Computed values

| formula | space group | method | energy of formation [eV/atom] | experimental value |
|---|---|---|---|---|
| orthorhombic potassium monoferrite | Pbca | DFT (r2SCAN) | -1.81 | formation enthalpy = -691 kJ/mol (298 K, thermochemical tables) |
| monoclinic AlZr3N5 | C2/m | DFT (r2SCAN) | -1.70 | - |
| monoclinic Sr2Cu(PO4)2 | C2/m | r²SCAN+U | -2.78 | - |
| orthorhombic Ho2(SO4)3 | Pbcn | r²SCAN+rVV10 | -2.37 | - |
| HfNb2O5 | P-1 | DFT (r2SCAN) | -2.99 | - |
| triclinic Mn3F8 | P-1 | r²SCAN+U | -2.79 | - |
| monoclinic Ag2CuO(SeO3) | P21/m | r²SCAN+rVV10 | -0.56 | - |
| Sr2CrOsO6 | P4/mcc | r²SCAN+U | -2.45 | - |
| Zr2TaFe6 | P-3m1 | DFT (r2SCAN) | -0.15 | - |
| tetragonal RuWO6 | P4/m | r²SCAN+rVV10 | -1.51 | - |
| tetragonal TiGaSn | I4/mmm | DFT (r2SCAN) | -0.24 | - |
| SrNbVO6 | P21/c | DFT (r2SCAN) | -2.97 | - |